Simulation summary

According to r2SCAN, Cu2HgSnS3Te (Cm) has an average volume per atom of 23.4 Å³ per atom.
According to HSE06, ordered CsLi2P0.5Sb0.5 (Pmm2) has an average volume per atom of 28.4 Å³ per atom.
According to r2SCAN, Li2LaBiS4 (P2/m) has an average volume per atom of 22.4 Å³ per atom.
According to HSE06, Rb2PtH4 (I4/mmm) has an average volume per atom of 21.3 Å³ per atom.
At the PBEsol level, RuCuBi2O6 (R3) (remark: not the ground state) shows an average volume per atom of 13.1 Å³ per atom.
According to HSE06, Y3AlN (Pm-3m) (+1.6% isotropic strain within the (111) plane) has an average volume per atom of 22.1 Å³ per atom.
At the HISS level, TaV2Si6 (C222) shows an average volume per atom of 12.9 Å³ per atom.
At the optB86b-vdW level, TiTa4NbC6 (P3m1) shows an average volume per atom of 11.0 Å³ per atom.
According to vdW-DF-C09, strontium carbonate (Imm2) has an average volume per atom of 13.3 Å³ per atom. When SrCO3 (Pnma) is measured, the volume is 12.84 Å³/atom (diffraction).
At the PBEsol level, Mn3Co (P63/mmc) shows an average volume per atom of 10.1 Å³ per atom.
At the PBEsol level, BaSrPtI (P21/m) shows an average volume per atom of 33.6 Å³ per atom.
According to PET-OMAD-S+D3(BJ) (machine-learned potential), delafossite YCuO2 (R-3m) has an average volume per atom of 14.8 Å³ per atom.
At the r2SCAN level, CaGeO3 perovskite (Pnma) (-2.25% biaxial strain in the (100) plane) shows an average volume per atom of 10.1 Å³ per atom. Experimentally, unstrained CaGeO3 (Pnma) has a volume of 10.32 Å³/atom (diffraction).
According to PET-OMat-S+D3(BJ) (machine-learned potential), NaLi2H3I2ClBr3 (P1) has an average volume per atom of 25.9 Å³ per atom.
According to r2SCAN, ZnInAsSe (R3m) (+0.5% isotropic strain within the (0001) plane) has an average volume per atom of 26.0 Å³ per atom.
At the r2SCAN+rVV10 level, Zr2As (I4/mmm) (at 16 GPa) shows an average volume per atom of 17.7 Å³ per atom.
According to PBEsol, α-zinc pyrovanadate (-1.5% axial strain in the [001] direction) has an average volume per atom of 13.2 Å³ per atom. Experiment gives unstrained Zn2V2O7 (C2/m) a volume of 12.71 Å³/atom (diffraction).
According to vdW-DF3-opt1, GeSi3 (R3m) has an average volume per atom of 20.8 Å³ per atom.
At the HSE06 level, NiTi martensite (+2% axial strain in the [100] direction) shows an average volume per atom of 13.5 Å³ per atom. In the lab, unstrained NiTi (P21/m) shows a volume of 13.70 Å³/atom (diffraction).
According to PET-MAD-S 1.6 (machine-learned potential), Ta3Mo5 (P4mm) has an average volume per atom of 16.6 Å³ per atom.
At the HSE06 level, Sc2GaP (Cmcm) (-1% isotropic strain within the (001) plane) shows an average volume per atom of 19.2 Å³ per atom.
According to HSE06, PdNiSn4 (P4/mmm) has an average volume per atom of 21.3 Å³ per atom.
According to r2SCAN, Ca2Se3 (I41md) has an average volume per atom of 24.9 Å³ per atom.
At the PET-OMat-S (machine-learned potential) level, CdHgTe2 (Pmn21) shows an average volume per atom of 36.7 Å³ per atom.